| formula | space group | system | theory | remark | calculated band gap [eV] | experimental value |
|---|---|---|---|---|---|---|
| Cu2HgSnS4 | Pmn2_1, No. 31 | - | N12 | doubtful: so small a gap may close between the k-points | 0.04 | Cu2HgSnS4 (I-42m): optical gap = 0.9 eV (at an unstated temperature) |
| dihafnium selenide (Hf2Se) | - | (0001) slab, about 12 Å thick | HSEsol | - | 0.00 | - |
| Sn4Ge4Se5Te3 | Pm, No. 6 | - | HSE06 | - | 0.98 | - |
| Ti4Co | I4/m, No. 87 | (100) slab, 14.0 Å film | LDA | - | 0.00 | - |
| Cs4Na2Li2TeSe3 | Fmm2, No. 42 | - | PBEsol | - | 2.21 | - |
| HfTeHI | R3m, No. 160 | 2D sheet, 2 layers | HISS+SOC | - | 1.13 | - |
| Hf2ZnSi | P21/m | (110) surface, 8.9 Å film | HSE06 | - | 0.00 | - |
| BaCo2B2 | I4/mmm, No. 139 | (101) slab, 13.7 Å film | HSE06 | - | 0.00 | - |
| Rb4K2AsP | C2/m, No. 12 | - | SG4 | - | 0.00 | - |
| Sr2CaMg3 | P4/mmm, No. 123 | - | PBEsol | - | 0.00 | - |
| Sn4PbHgSe6 | C2/m | - | HSE06 | - | 0.00 | - |
| Co2PtNi | I4/mmm | (100) surface, 3.6 Å film | WC | - | 0.00 | - |
| HfNbSn | I4/mmm, No. 139 | (100) slab, 6.0 Å film | HSE06 | - | 0.00 | - |
| Cd2Hg2SSe3 | P3m1, No. 156 | - | MS-PBEl | - | 0.00 | - |
| Rh2CuAl3 | P4/mmm, No. 123 | - | HISS | - | 0.00 | - |
| strontium monofluorophosphate (SrPO3F) | P2_1/c, No. 14 | (001) slab, 10.3 Å film | PBEsol | - | 4.99 | - |
| La4BBrCl4 | C2/m | (100) surface, 8.6 Å film | HSE06 | - | 0.00 | - |
| CsRbNa2Se2 | P4mm, No. 99 | - | LC-ωPBE | - | 7.53 | - |
| La5NiTe2 | Pbam | (100) surface, 12.1 Å film | HSE06 | - | 0.00 | - |
| IrFe3Ru5 | Imm2, No. 44 | - | HSE06 | - | 0.00 | - |
| Ni2SeTe2 | P-1, No. 2 | (100) slab, 10.9 Å film | HSE06 | - | 0.00 | - |
| WRu2Si | P4/mmm | (110) surface, 6.0 Å film | r2SCAN | - | 0.00 | - |
| ZnBi2O4 | C2/m | (010) surface, 8.5 Å film | HSE12s+SOC | - | 3.05 | - |
| Mg4AgIn5 | - | (110) film, about 9 Å thick, with Ga for the outermost In | HSE06 | - | 0.00 | - |